Simulation summary

Li1 S1 Sb1 (#12), at 3 GPa / HISS (remark: doubtful) / calculated band gap: 0.5 eV
Li1 Mg1 Na1 Te2 (#119) / DFT (LDA) / calculated band gap: 1.5 eV
Co3 Ni2 Pd1 Pt6 (#2) / DFT-HSE06 / calculated band gap: 0.0 eV
Bi1 Br1 O2 Sn1 (#107) / TM / calculated band gap: 1.4 eV
rock-salt MgSe (Fm-3m), at 6 GPa / TASK / calculated band gap: 4.2 eV [experimental value: MgSe (zinc blende, F-43m) at ambient pressure: band gap 4.05 eV (300 K)]
baddeleyite-type hafnium oxide, ε_[100] = -3.6%, uniaxial / TASK / calculated band gap: 5.5 eV [experimental value: unstrained HfO2 (monoclinic, P21/c): band gap 5.8 eV]
Ba3In2O6 (I4/mmm), -1% uniaxial strain along [110] / r2SCAN50 / calculated band gap: 5.2 eV [experimental value: unstrained Ba3In2O6 (tetragonal, I4/mmm): band gap 2.8 eV (powder)]
Ba1 Ir2 Sb2 (#139) / HISS / calculated band gap: 0.0 eV
Bi2 Ca1 (#63) / DFT-HSE06 / calculated band gap: 0.0 eV [experimental value: band gap 0 eV (a metal, no gap)]
magnesium germanium nitride (MgGeN<sub>2</sub>) (#160) / r2SCAN+rVV10 / calculated band gap: 0.7 eV [experimental value: MgGeN2 (Pna21): band gap 4.28 eV (film, optical transmittance)]
Cd1 Se3 Te1 Zn3 (#25) / r2SCAN-L / calculated band gap: 1.1 eV
Hf2 O1 Zr2 (#164) / HSEsol / calculated band gap: 0.0 eV
Ge1 O8 Zr3 (#215) / DD-r2SCANH / calculated band gap: 6.4 eV
Si1 Ta1 Te1 (#129) / r2SCAN+D3(BJ) / calculated band gap: 0.0 eV
beta-cristobalite aluminum phosphate / PBE0-1/3 / calculated band gap: 8.8 eV [experimental value: AlPO4 (phase not stated): optical gap 8.1 eV]
Ga2 Se1 Te2 (#9) / DFT-HSE06 / calculated band gap: 2.0 eV [experimental value: Ga2 Se1 Te2 (defect zincblende with ordered vacancy planes, F-43m): band gap 1.22 eV (optical transmission and reflectance)]
Ca1 Cl2 Cs2 I2 (#139) / DFT-HSE06 / calculated band gap: 5.4 eV
Ge1 Si1 Ta4 (#97), in the Hf<sub>4</sub>GeSi lattice / HSE12 / calculated band gap: 0.0 eV
Hf1 O4 Sn2 (#135) / DFT-HSE06 / calculated band gap: 2.7 eV
AgAlS2 (P3m1), -0.8% biaxial strain in the (11-20) plane / DFT-HSE06 / calculated band gap: 2.9 eV [experimental value: unstrained AgAlS2 (chalcopyrite, I-42d): band gap 3.13 eV]
Cu4As (I4/m), +2.4% uniaxial strain along [110], other dimensions held / DFT-HSE06 / calculated band gap: 0.0 eV
Ge2 Pb5 Si4 Sn1 (#8) / DFT-PBEsol / calculated band gap: 0.0 eV
Ge1 O4 Pb1 (#30) / DFT-PBEsol / calculated band gap: 0.1 eV
scheelite-type strontium molybdate (#88) / optB86b-vdW / calculated band gap: 3.8 eV
Ga1 Ni2 Pt1 (#119) / DFT-HSE06 / calculated band gap: 0.0 eV
As1 Ga2 P1 (#31) / HISS / calculated band gap: 2.3 eV [experimental value: As1 Ga2 P1 (alloy, F-43m): band gap 2.0 eV (300 K)]
monoclinic aluminum niobate / DFT-HSE06 / calculated band gap: 5.1 eV
Al4 Cu1 Ir2 Mo1 (#99) / HISS / calculated band gap: 0.0 eV
Al2 Ga1 N6 Y3 (#156) / DFT-HSE06 / calculated band gap: 3.0 eV
Sr2ZnO2Br2 (C2/m), +1% biaxial strain in the (100) plane, other dimensions held / B3LYP+SOC / calculated band gap: 5.4 eV
Ba1 F1 K1 S1 (#129) / DFT-r2SCAN / calculated band gap: 3.1 eV
Ta3MoV2C6 (P4mm) / r2SCAN+SOC / calculated band gap: 0.0 eV